HgAl2Se4 (Fd-3m): theory against experiment

### Density
| source | value | notes |
|---|---|---|
| GGA-PBE | 5.693 g/cm³ | calculated |
| r2SCAN meta-GGA | 5.87 g/cm³ | calculated |
| r²SCANh | 5.91 g/cm³ | calculated |
| HSE06 hybrid DFT | 5.9 g/cm³ | calculated |
| r²SCAN+rVV10 | 5.94 g/cm³ | calculated |
| experiment | 6.06 g/cm³ | spinel, metastable high-pressure phase, X-ray density |

### Lattice constant a
| source | value | notes |
|---|---|---|
| GGA-PBE | 11 Å | calculated |
| experiment | 10.78 Å | diffraction |